First-principles data

Formula; Space group; Case; Method; Remark; Result; measured
scheelite-type NaO4I; I41/a; at 12 GPa; DFT-PBE; -; "unit-cell edge length a 5.072 Å; c-axis lattice parameter 11.07 Å; D_calc 4.989 g/cm^3; mean NN distance 1.879 Å; minimum distance from I to its nearest neighbors 1.791 Å; maximum distance from I to its first-shell neighbors 1.791 Å"; NaO4I (scheelite type, I41/a) at ambient pressure: a = 5.32, c = 11.93 Å, density 4.174 g/cm³ (single crystal, X-ray density, X-ray diffraction)
TiSi; Cmmm; -; DFT (LDA); without LO-TO splitting; highest-frequency Γ mode without LO–TO splitting 375 cm-1; -
MgZnHf2O6; R3; -; r2SCAN+rVV10; -; "shear modulus (VRH average) 68.29 GPa; E_VRH 180.8 GPa; C11 314.1 GPa; C12 157.8 GPa; C13 96.37 GPa"; -
InAlTe3; P63/mmc; -; DFT-PBE; -; V/N 32.5 Å³ per atom; -
Sn2GeSiO8; I-4; -; DFT-PBE; -; electron effective mass 0.23 mₑ; -
MgCoO2; Cm; -; DFT-PBE; -; Co-site bond length averaged over the 4 nearest neighbours 1.989 Å; -
NiAs-type BaO; P63/mmc; biaxially strained by +0.5% in the (0001) plane; DFT-r2SCAN; -; V/N 20.7 Å³ per atom; -
MnFe2BGe; I4/mcm; -; DFT-PBE; -; net spin moment 1.09 Bohr magnetons per atom; -
SiGe; I-4m2; -; GFN1-xTB (tight binding); -; V/N 23.0 Å³ per atom; -
SbSeI; Pnma; -; PBE0@PBE; -; theoretical band gap 2.58 eV; band gap 1.7 eV (powder, diffuse reflectance)
VHfZrNbO8; I-4; P = 3 GPa; DFT-r2SCAN; -; "unit-cell edge length a 4.977 Å; c-axis lattice parameter 10.30 Å; D_calc 7.049 g/cm^3; mean NN distance 1.950 Å; minimum distance from O to its nearest neighbors 1.889 Å; maximum distance from O to its first-shell neighbors 2.260 Å"; -
ilmenite CdTiO3; -; biaxially strained by +2% in the (0001) plane; DFT-HSE06; -; theoretical lowest direct bandgap 4.697 eV; CdTiO3 (R-3): band gap 4.03 eV (film, 174.85 nm, UV-Vis transmission)
GaTe; P63mc; -; PBE+D3(BJ); -; V/N 29.9 Å³ per atom; GaTe (C2/m): volume 29.94 Å³/atom (diffraction)
GeSi2O6; C222; -; DFT-PBEsol; -; V/N 14.7 Å³ per atom; -
ordered Sn0.5Si0.5O2; Fmmm; P = 6 GPa; SevenNet-l3i5+D3(BJ) (machine-learned potential); -; V/N 21.8 Å³ per atom; -
Li2RhPtGa4; R-3m; biaxially strained by -1% in the (0001) plane; DFT-PBE; -; "unit-cell edge length a 4.297 Å; c-axis lattice parameter 21.49 Å; D_calc 8.563 g/cm^3; mean NN distance 2.624 Å; minimum distance from Rh to its nearest neighbors 2.624 Å; maximum distance from Rh to its first-shell neighbors 2.634 Å"; -
YCoC2; Amm2; -; DFT-PBE; -; ΔHf -0.42 eV atom⁻¹; -
Zr10AlGaSi6; P-31m; -; PET-MAD-S 1.6 (machine-learned potential); -; V/N 18.5 Å³ per atom; -
SiC; I-4m2; (001) biaxial strain, ε∥ = +2%, ε⊥ = 0; DFT-r2SCAN; doubtful; strain-induced change in total energy 8.779 meV per atom; -
ordered GaP0.5As0.5; P3m1; -; PET-OMat-S (machine-learned potential); -; "shear modulus (VRH average) 41.84 GPa; E_VRH 103.8 GPa; C11 126.4 GPa; C12 43.88 GPa; C13 26.55 GPa; C33 151.6 GPa"; -
K4InTaCl12; R-3m; -; DFT (LDA); doubtful; electron effective mass 1.57 mₑ; -
GeSi3C3Sn; Pm; at 5 GPa; DFT-r2SCAN; -; mean density of states in a window of roughly ±0.2 eV centred on EF 0.079 states/eV per atom; -
Mn2NiCu; R3m; +3.6% shear deformation between [0001] and [11-20]; DFT-r2SCAN; -; "mean NN distance 2.398 Å; minimum distance from Ni to its nearest neighbors 2.447 Å; maximum distance from Ni to its first-shell neighbors 2.559 Å"; -
antifluorite K2Te; -; +2.25% shear deformation between [001] and [110]; DFT (LDA); doubtful; directionally averaged hole effective mass (harmonic mean) 6.391 mₑ; -